[DFT (LDA)] GaCoRuTa in F-43m, biaxially strained by +1% in the (111) plane: mean atomic volume = 13.5 Å³/atom
[DFT-PBEsol] CsRbCa2P2 in P4mm: mean atomic volume = 32.9 Å³/atom
[DFT-r2SCAN] AlZr3O in Cmcm, biaxially strained by +0.5% in the (001) plane: mean atomic volume = 17.4 Å³/atom
[DFT-HSE06] ZnCu2CdSc4 in R-3m: mean atomic volume = 19.0 Å³/atom
[DFT-r2SCAN] Se in P3121 (remark: doubtful: it relaxed to a cell whose proportions differ from the given one's by over 8%): mean atomic volume = 29.1 Å³/atom [observed: volume = 27.26 Å³/atom (diffraction)]
[MACE-MPA-0 (machine-learned potential)] AlAuNi2 in F-43m: mean atomic volume = 13.2 Å³/atom
[r2SCAN+rVV10] C8H18P2O4 in C2/m (remark: doubtful: the cell isn't fully relaxed): mean atomic volume = 9.8 Å³/atom
[DFT-r2SCAN] Na2Nb2Se3Te in P3m1: mean atomic volume = 21.6 Å³/atom
[DFT-PBEsol] GaMn5 in Cmmm, biaxially strained by +0.5% in the (001) plane: mean atomic volume = 11.2 Å³/atom
[SevenNet-0 (machine-learned potential)] MoWNb in C2/m, 4 GPa: mean atomic volume = 16.5 Å³/atom
[DFT-r2SCAN] ZrPbO3 in Amm2, uniaxial [001] strain of +0.75%: mean atomic volume = 14.7 Å³/atom [observed: unstrained ZrPbO3 (Amm2): volume = 14.36 Å³/atom (diffraction)]
[DFT-r2SCAN] Ga2AlB2As5 in Imm2: mean atomic volume = 18.8 Å³/atom
[DFT-r2SCAN] WMoB4 in R-3m, R-3m ordering, 0% unlike pairs: mean atomic volume = 9.1 Å³/atom
[rVV10] C10H12O8 in P-1, 3 GPa: mean atomic volume = 8.3 Å³/atom [observed: C10H12O8 (P-1) at ambient pressure: volume = 9.75 Å³/atom (110 K, diffraction)]
[r2SCAN+rVV10] RuLa3Mg in Pm-3m, biaxially strained by +1% in the (001) plane: mean atomic volume = 33.9 Å³/atom
[DFT-PBEsol] Zn2Cu2Mg3P4 in P-3m1, uniaxial [11-20] strain of -0.8%: mean atomic volume = 16.0 Å³/atom
[rVV10] C10H10Cl4N2Pt in C2/m, at 6 GPa: mean atomic volume = 9.8 Å³/atom [observed: C10H10Cl4N2Pt (C2/m) at ambient pressure: volume = 11.74 Å³/atom (173 K, diffraction)]
[DFT-PBEsol] W5Nb2Ta in Cmmm: mean atomic volume = 16.3 Å³/atom
[DFT-r2SCAN] Hg3CdS2Te2 in R3m: mean atomic volume = 30.6 Å³/atom
[HSE06+D3] C4H7BrINS2 in Cc, uniaxial [100] strain of -3%: mean atomic volume = 14.5 Å³/atom [observed: unstrained C4H7BrINS2 (Cc): volume = 14.56 Å³/atom (293 K, diffraction)]
[r2SCAN+rVV10] SnSi4C3Ge2 in Imm2: mean atomic volume = 16.0 Å³/atom
[SG4] ZnHg4Se2Te3 in I-4m2: mean atomic volume = 30.9 Å³/atom
[DFT-r2SCAN] W2SnHfO10 in Cm: mean atomic volume = 13.4 Å³/atom
[HSE06+D3] Bi4SrBaO8 in Cm (remark: doubtful: this method may have relaxed the cell to another structure than the given one): mean atomic volume = 20.0 Å³/atom